Computed values

C$_2$Co$_2$LuY (space group Fmmm); BEEF-vdW; volume: 15 Å³ per atom
Ca2TlInBr5Cl (space group P1); r²SCAN+SOC; volume: 34 Å³ per atom
Ge$_4$Ni$_2$Pd (space group R-3m); PET-OMat-S (machine-learned potential); volume: 16 Å³ per atom
KRbSe$_2$Zn (space group Ima2); r2SCAN; volume: 31 Å³ per atom
Ge$_2$Pt$_2$Y (space group I4/mmm); PET-OMAD-S (machine-learned potential); volume: 18 Å³ per atom
Ag$_3$RuY$_4$ (space group P4/mmm); rev-vdW-DF2; volume: 22 Å³ per atom
Al$_3$S$_2$Se$_2$ (space group C2/m); HSEsol; volume: 18 Å³ per atom
Mg$_4$NiRh$_3$ (space group R-3m); LDA; volume: 14 Å³ per atom
YNiP2 (space group I-4m2); HSE06; volume: 16 Å³ per atom
BaHfV2O8 (space group P-3m1); PET-OMat-S (machine-learned potential); volume: 17 Å³ per atom
Lu$_2$Se$_3$ (space group R-3c); PBEsol; volume: 26 Å³ per atom
Ge$_2$NbSb$_2$Zr (space group P4mm), ε$_{biax}$ = -2% in the (001) plane; PBEsol; volume: 19 Å³ per atom
zinc-blende CdS, ε$_{biax}$ = -0.5% in the (110) plane; PET-OMat-S (machine-learned potential); volume: 26 Å³ per atom; vs lab value: unstrained CdS (F-43m): volume 24.81 Å³/atom (diffraction)
FeCoPt2Ni4 (space group C222); r2SCAN; volume: 12 Å³ per atom
hexagonal GaTe (space group P6$_3$/mmc), +1.2% [1-100] uniaxial strain; HSE06+D3; volume: 31 Å³ per atom; vs lab value: unstrained GaTe (C2/m): volume 29.94 Å³/atom (diffraction)
Hf$_2$Pt$_2$SbTl (space group I-42d); PET-OMAD-S (machine-learned potential); volume: 21 Å³ per atom
ordered Ba$_{0.75}$Sr$_{0.25}$ (space group Fm-3m); PBEsol; volume: 56 Å³ per atom
IrLaOSi (space group P4/nmm); LDA; volume: 16 Å³ per atom
zinc-blende Si$_{0.5}$Ge$_{0.5}$ (space group F-43m), +1.5% [110] uniaxial strain; r2SCAN; volume: 22 Å³ per atom
LuScAu2O6 (space group P2/m), +1.5% biaxial strain in the (100) plane; PET-MAD-S 1.6 (machine-learned potential); volume: 14 Å³ per atom
BiPSc$_2$ (space group P6$_3$/mmc), external pressure of 1.5 GPa; SevenNet-0 (machine-learned potential); volume: 22 Å³ per atom
GeO$_5$Sr$_3$ (space group P-43m), external pressure of 20 GPa; rigid-ion Morse (force field); volume: 14 Å³ per atom
GaSbSn (space group P-3m1), +3% [1-100] uniaxial strain; PBEsol; volume: 31 Å³ per atom
W (space group P6/mmm); mBEEF; volume: 16 Å³ per atom; vs lab value: W (Im-3m): volume 15.85 Å³/atom (298 K, diffraction)
Al$_4$PtSi (space group R-3m); r2SCAN; volume: 17 Å³ per atom
Hf2W (space group I4/mmm); r²SCAN+SOC; volume: 20 Å³ per atom
Sr2La2Ag2Se3S3 (space group Cm); PET-OMAD-S (machine-learned potential); volume: 26 Å³ per atom
ordered Ga$_{0.75}$Al$_{0.25}$As$_{0.25}$Sb$_{0.75}$ (space group Cm); PBEsol; volume: 27 Å³ per atom
Co$_2$FeGa$_3$ (space group P4/mmm); r2SCAN (remark: doubtful: it relaxed to a cell whose proportions differ from the given one's by over 8%); volume: 12 Å³ per atom
ordered Mg$_{0.5}$Zn$_{0.5}$O (space group P3m1), ε$_{biax}$ = +2% in the (0001) plane; PET-OMat-S (machine-learned potential); volume: 13 Å³ per atom
Co$_3$Fe$_2$Ni (space group P4mm); r2SCAN; volume: 11 Å³ per atom
Al$_6$AsBP$_6$ (space group R3m); B3LYP; volume: 20 Å³ per atom